Calculated properties

triclinic C₁₈H₁₆N₄O₂ (P1̄), external pressure of 6 GPa by rVV10 -> calculated minimum vertical band gap 1.455 eV
NiPS3 (C2/m) by HSE -> calculated minimum vertical band gap 2.987 eV, maximum site-projected spin moment 1.497 Bohr magnetons; vs expt.: optical gap = 1.8 eV (roughly, the onset of absorption above weak d–d peaks, between 10 and 400 K, by spectroscopic ellipsometry, on a single crystal), ordered moment = 1.05 μB (monoclinic layered honeycomb, for Ni, quoted from earlier experiment)
rhombohedral MgZn₄Se₂Te₃ (R3m), -1% uniaxial deformation along [112̄0] by HSE -> calculated minimum vertical band gap 1.573 eV
monoclinic titanium trisulfide (P2₁/m), [010]–[001] shear strain: +4.5% by SCAN+rVV10 -> calculated minimum vertical band gap 0.531 eV; vs expt.: unstrained TiS3 (P21/m): optical gap = 1.0 eV (rounded literature value)
Ga3N2As (R3), on the lattice of Ga3N2P by r²SCAN (remark: doubtful: the gap is so narrow that the bands may be crossed or inverted) -> calculated minimum vertical band gap 0.145 eV
2H delafossite InAgO₂ by mTASK -> calculated minimum vertical band gap 2.222 eV; vs expt.: InAgO2 (3-layer polytype, R-3m): smallest direct gap = 3.0 eV (powder, diffuse reflectance)
α-uranium trioxide (P3̄m1) by LAK -> calculated minimum vertical band gap 2.366 eV; vs expt.: UO3 (P21): band gap = 2.17 eV (experimental value quoted from Idriss)
tetragonal LiAg₂SbSe₄ (I4̄) by evGW0@r2SCAN -> calculated minimum vertical band gap 1.273 eV
orthorhombic copper zinc germanium sulfide, -1.6% uniaxial deformation along [010] by HSE -> calculated minimum vertical band gap 1.846 eV; vs expt.: unstrained Cu2ZnGeS4 (Pmn21): smallest direct gap = 2.38 eV (300 K, electrolyte electroreflectance)
orthorhombic Ba₂HfSnS₆ (Pmn2₁) by LAK -> calculated minimum vertical band gap 1.990 eV
tetragonal MgAl₂Se₂S₂ (P4̄) by TASK -> calculated minimum vertical band gap 4.649 eV
trigonal Pb₂Hg₃ZnS₆ (P3m1) by GGA-PBEsol -> calculated minimum vertical band gap 0.573 eV
hexagonal cadmium selenide (P6₃/mmc), C2/m before relaxation by HSE06+D3(BJ) -> calculated minimum vertical band gap 1.475 eV, energy relative to the NiAs-type phase 10.51 meV atom⁻¹; vs expt.: CdSe (α, P63mc): band gap = 1.74 eV (298 K)
Ga2TaSbO8 (Cmmm), at 6 GPa by r2SCAN0 -> calculated minimum vertical band gap 4.814 eV
RaSnF6 (R-3) by r2SCANh -> calculated minimum vertical band gap 7.393 eV
Rb2Al2BiAsH2 (Pm), -1.6% uniaxial strain along [010] by N12-SX -> calculated minimum vertical band gap 2.072 eV
rhombohedral magnesium gallate (R3m) by HSE -> calculated minimum vertical band gap 4.347 eV
tetragonal K₂LiAg₃V₂O₈ (P4̄) by evGW0@PBEsol -> calculated minimum vertical band gap 3.504 eV
monoclinic LuNbSe₄ (C2/c), +0.5% equibiaxial strain in (001) by r²SCAN (remark: doubtful: the gap is so narrow that the bands may be crossed or inverted) -> calculated minimum vertical band gap 0.385 eV
C2HgN2Se2 (P21/c), -1% uniaxial strain along [010] by rVV10 -> calculated minimum vertical band gap 1.958 eV
orthorhombic ordered K₀.₂Na₀.₈Cl (Immm) by HISS+SOC -> calculated minimum vertical band gap 6.972 eV
monoclinic Fe₂TeSeS₂ (Pm), +3% equibiaxial strain in (100) by GGA-PBEsol -> calculated minimum vertical band gap 0.377 eV
MgZn3S4 (R3m) by evGW0@r2SCAN -> calculated minimum vertical band gap 3.896 eV; vs expt.: Zn0.75Mg0.25S (alloy, P63mc): band gap = 3.95 eV (film, 300 K, optical transmission)
tetragonal Na₂Lu₂SbCl₅ (I4/mmm), external pressure of 1 GPa by HSE06+D3(BJ) -> calculated minimum vertical band gap 0.909 eV
orthorhombic SrLuCuS₂Se (Cmcm) by SCAN0 -> calculated minimum vertical band gap 3.156 eV
hexagonal ordered NaSe₀.₅S₀.₅ (P6₃mc), +1.6% equibiaxial strain in (101̄0) by HSE -> calculated minimum vertical band gap 1.790 eV, direction-averaged hole mass mh (harmonic mean) 0.874 mₑ, energy difference ΔE with respect to the unstrained lattice 1.425 meV atom⁻¹, ⟨σ∥⟩ (tension positive) 0.697 GPa
tetragonal PbZnO₂ (P4mm), at the lattice parameters of SnZnO₂ by LAK -> calculated minimum vertical band gap 1.635 eV
Y2NbVO8 (I-4m2), +1% biaxial strain in the (110) plane, other dimensions held by HSE -> calculated minimum vertical band gap 4.989 eV, energy difference ΔE with respect to the unstrained lattice 2.371 meV atom⁻¹, ⟨σ∥⟩ (tension positive) 3.041 GPa
tetragonal K₂NaGeOF₅ (I4mm), +1.5% equibiaxial strain in (110) by GW (G0W0@r2SCAN) -> calculated minimum vertical band gap 7.223 eV
tetragonal KAuH₃ (I4/mmm) by evGW0@r2SCAN -> calculated minimum vertical band gap 3.096 eV
tetragonal lutetium phosphate (I4₁/amd), at the lattice parameters of LuSbO₄ by DD-PBE0 -> calculated minimum vertical band gap 7.087 eV, median photon energy of the optical transitions 13.07 eV
wurtzite LiBr (P63mc), at 3 GPa by HSE06@PBE -> calculated minimum vertical band gap 6.363 eV; vs expt.: LiBr (Fm-3m) at ambient pressure: optical gap = 7.2 eV (lowest absorption peak)